DFT results

compound & symmetry & case & measured & method & volume [Å³ per atom] \\
\hline
CuGa3As2Te2 & #115 & - & - & DFT-r2SCAN & 25.0 \\
Zn5S3Te2 & R3m & - & - & DFT-r2SCAN & 23.0 \\
lanthanum indium oxide & #194 & under 4 GPa & LaInO3 (Pnma) at ambient pressure: volume = 13.97 Å³/atom (295 K, diffraction) & DFT-PBEsol & 15.1 \\
Zn2Hf2S5O & P1 & - & - & MACE-MPA-0 (machine-learned potential) & 19.7 \\